| Compound | Space group | System | Theory | Remark | Result | experiment |
|---|---|---|---|---|---|---|
| orthorhombic SiP | Cmc21 | - | optB88-vdW | - | theoretical band gap 1.28 eV | band gap = 1.71 eV |
| RbInBr4 | P21/c, No. 14 | - | PBE+D3(BJ) | doubtful: it includes the strain energy of another functional's geometry | formation energy from the elements -1.35 eV atom⁻¹ | - |
| demicheleite-(Cl) (BiSCl) | Pnma, No. 62 | neutral S_Cl, 24-atom simulation cell | PBE+D3(BJ) | - | mean outward displacement of first-shell atoms from the defect site -0.036 Å; maximum host-atom displacement 0.066 Å | - |
| YScInN3 | I4mm, No. 107 | (110) face, 9.3 Å thick | PBEsol | - | electron affinity 2.85 eV | - |